rigid-ion Morse (force field) gives aluminum(III) oxide (Al2O3) (No. 160) (-2.4% uniaxial deformation along [0001]) a volume per atom of 9 Å³/atom. In the lab, unstrained Al2O3 (R-3c) shows a volume of 8.47 Å³/atom (diffraction).

PET-OMat-S (machine-learned potential) predicts that LiKBr3 (No. 167) has a volume per atom of 29 Å³/atom.

DFT-PBEsol gives Ni3CoB2 (No. 42) (-1% uniaxial deformation along [001]) a volume per atom of 8 Å³/atom.

DFT (LDA) gives ordered In0.5Al0.5N (No. 8) a volume per atom of 12 Å³/atom.

DFT (r2SCAN) predicts that Al2BN3 (No. 186) has a volume per atom of 9 Å³/atom.

SevenNet-l3i5 (machine-learned potential) predicts that ZnTe (F-43m) has a volume per atom of 30 Å³/atom. Experiment gives it a volume of 28.22 Å³/atom (diffraction).

DFT-PBE predicts that CdAu (No. 194) has a volume per atom of 23 Å³/atom. In the lab, CdAu (Pm-3m) shows a volume of 18.30 Å³/atom (diffraction).

DFT (r2SCAN) predicts that CuCoTi2 (No. 123) has a volume per atom of 14 Å³/atom.